First-principles data

With r2SCAN+rVV10, we obtain for Zr3AlO (space group Cmcm) a heat of formation of -1.45 eV/atom.

Calculations on Zn(OH)2 (space group P212121) with r2SCAN yield a heat of formation of -1.28 eV/atom. In the lab, it shows a formation enthalpy of -642 kJ/mol (298 K).

With r2SCAN+rVV10, we obtain for CdAlSbS (space group Pmn21) a heat of formation of -0.56 eV/atom.

Calculations on Ag2Ga2TeSe3 (space group C2) with r2SCAN+rVV10 yield a heat of formation of -0.45 eV/atom.

Calculations on Mg4FeO5 (space group C2/m) with r2SCAN+U yield a heat of formation of -2.72 eV/atom.

Calculations on InAlO3 (space group Pnma) with r2SCAN yield a heat of formation of -2.53 eV/atom.

Calculations on La2W3O12 (space group C2/c) with HSE06 yield a heat of formation of -2.69 eV/atom. Experimentally, it has a formation enthalpy of -4540 kJ/mol.

Calculations on Fe6Ti4O15 (space group P-1) with r2SCAN+U yield a heat of formation of -2.40 eV/atom.

Calculations on Ni3Cu4Zn (space group P4mm) with r2SCAN yield a heat of formation of -0.03 eV/atom.

With r2SCAN, we obtain for Rb6AlSb3 (space group P2_1/m) a heat of formation of -0.57 eV/atom.

With r2SCANh, we obtain for orthorhombic CaTiO3 (space group Pnma) a heat of formation of -3.47 eV/atom. When it is measured, the formation enthalpy is -1661 kJ/mol (298 K, Kubaschewski's thermochemical tables).

Calculations on ordered AlSb0.5As0.5 (space group P-4m2) with HSEsol yield a heat of formation of -0.40 eV/atom.